Simulation summary

r²SCAN run on Hf5Zr6N15 (C2/m) finished: formation energy = -1.74 eV/atom
r²SCAN run on TaW4 (I4/m) finished: calculated bandgap = 0.00 eV
r²SCAN+D4 run on (100)-oriented LiBiO2(OH)2 surface (C2/c) finished: IP = 6.67 eV
r²SCAN+rVV10 run on (001)-oriented Ag2TeF6 surface (P42/mnm) (remark: a learned potential puts a cut that couldn't be used 0.06 J/m² lower; the crystal distorts in a learned potential) finished: χ (semilocal DFT) = 3.32 eV, ionisation energy I at the semilocal level = 6.15 eV
r²SCAN run on (10-10)-oriented HfTaSi surface (P-62m) finished: γ_surf = 2.34 J/m^2
r²SCAN run on Hf7Al3B20 (P-6m2) finished: calculated bandgap = 0.00 eV
HSEsol run on Zn2Te3O8 (C2/c) finished: formation energy = -1.23 eV/atom; vs experiment: formation enthalpy -1722 kJ/mol, or -1.373 eV/atom (powder, 298.15 K, acid-solution calorimetry in 5 N HCl)
r²SCAN+U run on FeTi2VO6 (P1) finished: net magnetization = 0.00 μ_B/atom
HSE run on ThHf2O6 (P21/c) finished: net magnetization = 0.00 μ_B/atom
r²SCAN+U run on Mg35Mn4GeO40 (C2/m) (remark: or more) finished: heaviest principal electron mass = 50 mₑ, largest principal effective mass of holes = 50 mₑ
GGA-PBEsol run on (105)-oriented Zr5Ag2H8 surface (I4/mmm) finished: workfunction = 4.16 eV
r²SCAN+U run on Bi3CuO6 (P2/c) finished: net magnetization = 0.00 μ_B/atom